Calculated properties

crystal  symmetry  case  theory  computed E_gap [eV]  lab value
Cu2CdSiTe4  Ama2  +6.75% shear strain between [100] and [010]  r²SCAN0  1.99  -
tetragonal Zn2TiO4  -  -  EV93  2.50  Zn2TiO4 (cubic inverse spinel, Fd-3m): optical gap = 3.44 eV (direct Tauc plot, phase assigned within multiphase powder, diffuse reflectance Tauc plot)
Cu3Au-type Ni3In  -  +3.6% shear strain between [110] and [001]  PBEsol  0.00  unstrained Ni3In (P63/mmc): band gap = 0 eV (a metal, no gap)
YPd5Al4  P4/mmm  -0.75% uniaxial strain along [100]  SCAN+rVV10  0.00  -
FeBi2F8  C2/m  +1.5% biaxial strain in the (001) plane, other dimensions held  r²SCAN0  4.27  -
PdAgCuS4  Imma  at 1.5 GPa  HSE06  0.00  -
Ba2BiBr  R-3m  -  HSE06  1.46  -
Mg4La2AuAg  Amm2  +3.6% biaxial strain in the (010) plane, other dimensions held  PBEsol  0.00  -
Hf5Ti3Cr6  Pm  -  r2SCAN  0.00  -
spinel Ni3Se4  -  +1.5% biaxial strain in the (001) plane, other dimensions held  OFR2  0.00  unstrained Ni3Se4 (C2/m): band gap = 0 eV (metallic, no gap)
LuAlC  Cmcm  on the lattice of YAlC  HISS  0.00  -
Ta2MnIr2NiZn2  P-4m2  -  PBEsol+DMFT  0.00  -
Cu4AgGa  Cmmm  on the lattice of Au4AgGa  HSE06  0.00  -
MnCu4ZnInGa  P4/mmm  -  LDA  0.00  -
Zn4TaNbO9  P3c1  -  HSE06  4.49  -
La2MnIr3P4  P-4m2  -  LDA  0.00  -
Ca4Co3Ir3Pb2  R-3m  +3% biaxial strain in the (0001) plane, other dimensions held  r2SCAN  0.00  -
BiNS2F6  Cmmm  +0.75% shear strain between [100] and [010]  rev-vdW-DF2  1.38  -
Hf2SnS5Se  P3m1  +1.5% biaxial strain in the (0001) plane  HSE06+D3  1.45  -
cubic double perovskite Ba2UZnO6  -  +3% biaxial strain in the (001) plane  HSE06  3.54  -
PtCu2  P-3m1  -  mBEEF  0.00  -
CaHgGe  P63/mmc  -  HSE06  0.00  -
Rb2LaReN4  I-4  at 0.5 GPa  HSE12s  2.91  -
Si7C  Pm  at 10 GPa  HSE06  0.00  -
Zn7MgSe7Te  P3m1  -  HSE06  1.46  -
Pb4Cd2Se5Te  P-3m1  -  HSE06  0.76  -
alpha-Bi2O3  P21/c  -  GW (G0W0@HSE06)  3.48  band gap = 2.8 eV (α, monoclinic)
Ca2NiPdO6  R-3  R-3 order with 100% unlike pairs  HSE06  2.70  -
HfFe2  Fd-3m  spins up-up-down-down  WC  0.00  -
BaCuSbTe3  P21/m  -  HSE06  1.05  -
Y2NiZn3  Pmm2  -  r2SCAN  0.00  -
W2AlInS8  Cm  -  HSE06  0.71  -